DFT results

| Formula | Symmetry | Case | Functional | Bulk modulus B [GPa] | measured |
|---|---|---|---|---|---|
| Ti4GeN3 | P63/mmc | - | DFT-r2SCAN | 225 | - |
| rock-salt InTe | - | non-spin-polarized | r²SCAN+rVV10 | 50 | InTe (6-coordinate, Fm-3m): bulk modulus = 69.7 GPa |
| Ni$_{5}$FeP | No. 123 | - | DFT-r2SCAN | 208 | - |
| GaNi$_{3}$Ta$_{2}$ | No. 194 | - | DFT-r2SCAN | 220 | - |
| rock-salt MnN | - | - | DFT-r2SCAN | 204 | MnN (I4/mmm): bulk modulus = 173 GPa (powder, X-ray diffraction in a diamond anvil cell) |
| Sn$_{2}$Bi$_{2}$Te$_{5}$ | No. 164 | - | r²SCAN+rVV10 | 34 | - |
| Li4BaSb2 | R-3m | - | r²SCAN+rVV10 | 31 | - |
| Pt$_{3}$Co | No. 221 | - | DFT-r2SCAN | 244 | - |
| Mg3WN4 | I4/mmm | - | DFT-r2SCAN | 199 | - |
| KLaTe2 | R-3m | - | DFT-r2SCAN | 27 | - |
| CsCl-type CsI | Pm-3m | - | DFT-r2SCAN | 12 | bulk modulus = 12.6 GPa |
| Ni6Pt5 | P1 | - | DFT-r2SCAN | 216 | - |
| Ti$_{2}$In$_{2}$O$_{7}$ | No. 12 | - | DFT-r2SCAN | 142 | - |
| TiMo3Mn2B4 | Amm2 | - | DFT-r2SCAN | 249 | - |
| MnCuCl$_{3}$ | No. 148 | - | r²SCAN+U | 22 | - |
| MoLiN$_{2}$ | No. 160 | - | DFT-r2SCAN | 166 | - |
| AlCdSbSe | No. 160 | - | DFT-r2SCAN | 53 | - |
| MnAlB4 | P6/mmm | - | DFT-r2SCAN | 183 | - |
| Ca$_{7}$Sb$_{3}$N$_{2}$ | No. 139 | - | r²SCAN+rVV10 | 57 | - |
| HgCu$_{2}$Br$_{4}$ | No. 121 | - | r²SCAN+rVV10 | 25 | - |
| Mg3ZnS4 | Pmn21 | - | DFT-r2SCAN | 64 | - |
| palmierite-type V$_{2}$Ba$_{3}$O$_{8}$ | - | - | r²SCAN+rVV10 | 84 | - |
| Si$_{2}$BP | No. 25 | - | DFT-r2SCAN | 120 | - |
| Pd$_{2}$BiTe$_{3}$ | No. 164 | - | r²SCAN+rVV10 | 62 | - |